Within r2SCAN, SnSiO4 [P21] (remark: doubtful) is found to have a mh* (harmonic average over directions) of 5.492 m0.
Within PBEsol, a sheet of PdS₂ is found to have an average electron effective mass of 0.85 m0.
Measurements on BN (P63mc) find a Knoop hardness of 3400 kgf/mm² (wurtzite), a longitudinal speed of sound of 16000 m/s (wurtzite, orientational average, inelastic X-ray scattering), a transverse speed of sound of 11.45 km/s (wurtzite, orientational average, inelastic X-ray scattering) and a Debye temperature of 1400 K (wurtzite, 300 K). Measurements on BN (cubic, F-43m) find a Poisson's ratio of 0.12. wurtzite BN was studied in PET-OMat-S (machine-learned potential), where its second-order elastic constant C44 equals 319.6 GPa, its Poisson's ratio νH in the Hill approximation equals 0.113, its Vickers hardness predicted by an empirical model equals 56.72 GPa, its polycrystalline P-wave velocity equals 15.79 km/s, its transverse acoustic velocity vT in polycrystalline form equals 10.43 km/s and its Debye temperature from elastic constants equals 1874 K.
Within PBEsol, In₃GaAl₂N₆ [P3m1] (under uniaxial strain of +1.5% in the [1-100] direction, other dimensions fixed) is found to have a calculated lowest direct bandgap of 0.319 eV.
Experimentally, ZnSe (F-43m) has a volume of 22.55 Å³/atom (diffraction). Within PBEsol, ZnSe [P6₃/mmc] is found to have a volume per atom of 18.5 Å³/atom.
Within PBE, ordered Ga₀.₅Al₀.₅N [P3m1] (remark: without LO-TO splitting) is found to have an ω_max(Γ) of 794 cm^-1.
ordered AlSe₀.₅S₀.₅ [P-6m2] (under biaxial strain of +0.8% in the (0001) plane) was studied in PBE+D3(BJ), where its energy relative to the unstrained structure equals 1.070 meV atom⁻¹ and its average in-plane stress (σxx + σyy)/2 (tensile > 0) equals 0.961 GPa.
Within PBEsol, MoAl₃ [I4/mmm] (remark: without LO-TO splitting) is found to have an ω_max(Γ) of 379 cm^-1.
Within r²SCAN+rVV10, orthorhombic BaCl₂ is found to have a calculated energy gap of 5.49 eV.
When unstrained PbNb0.5Fe0.5O3 (alloy, rhombohedral perovskite, R3m) is measured, the density is 8.47 g/cm³ (ceramic, 298 K, X-ray density, X-ray diffraction). Pb₂FeNbO₆ [P4/mmm] (+0.8% strain applied along the [001] axis) was studied in PBEsol, where its lattice parameter a equals 3.945 angstrom, its lattice constant c equals 7.983 angstrom, its density ρ equals 8.811 g/cm³, its avg. NN distance rNN equals 2.106 angstrom, its shortest O nearest-neighbour distance equals 1.972 angstrom and its longest O bond length in the first coordination shell equals 2.013 angstrom.
LaLuAl₂O₆ [I-42m] (at a pressure of 1.5 GPa) was studied in PBE+U, where its volume per atom equals 10.6 Å³/atom.
Within PET-OMat-S (machine-learned potential), RuTaO4 [Cmmm] is found to have a lowest optical phonon frequency at Γ (imaginary shown as negative) of 33.30 cm^-1.
Within MACE-MPA-0 (machine-learned potential), TaW₂N₃ [P-62c] (under biaxial strain of +1.2% in the (0001) plane) is found to have a volume per atom of 10.3 Å³/atom.
Within PET-OMat-S (machine-learned potential), Li₂Y [Fd-3m] is found to have a B0 of 22 GPa.
Pt3Ni5Ge3Si5 [Pm] (+1.5% biaxial strain in the (001) plane) was studied in BLYP, where its average DOS within approximately ±0.4 eV of the Fermi level equals 0.292 states/eV per atom.
Within LDA, Zn6S2Se3Te [P3m1] is found to have a Debye temperature from elastic constants of 289.2 K.
TaGe [F-43m] was studied in PBE (remark: without LO-TO splitting), where its ω_max(Γ) equals 234 cm^-1.
MoIrSiGe [Pmm2] (at a pressure of 9 GPa) was studied in LAK, where its average DOS within approximately ±0.4 eV of the Fermi level equals 0.468 states/eV per atom.
FePtNi₂ [Pmma] (+3% biaxial strain parallel to (100), zero out-of-plane strain) was studied in PET-OMat-S (machine-learned potential), where its energy relative to the unstrained structure equals 29.63 meV atom⁻¹ and its average in-plane stress (σxx + σyy)/2 (tensile > 0) equals 11.98 GPa.
Within PBEsol, a sheet of GeSb2SeTe3 (+3.6% uniaxial strain in its plane, at right angles to a shortest lattice vector) is found to have an avg. NN distance rNN of 2.895 angstrom, a thickness d from the bottommost to the topmost atom of 10.71 angstrom, a shortest Se nearest-neighbour distance of 2.628 angstrom, a longest Se bond length in the first coordination shell of 2.731 angstrom and an in-plane transverse strain of -0.920 %.
SrCaRe₂Bi₄ [P4mm] was studied in PBE, where its average DOS within approximately ±0.2 eV of the Fermi level equals 0.747 states/eV per atom.
InNa3Se2 [Pmmm] (at 2 GPa) was studied in PET-OMAD-S (machine-learned potential), where its volume per atom equals 28.8 Å³/atom.
Within PET-MAD-S 1.6 (machine-learned potential), B₃AlP₂Sb₂ [Amm2] (remark: without LO-TO splitting) is found to have an ω_max(Γ) of 669 cm^-1.
A sheet of HSnPO3 was studied in SCAN, where its average electron effective mass equals 1.50 m0.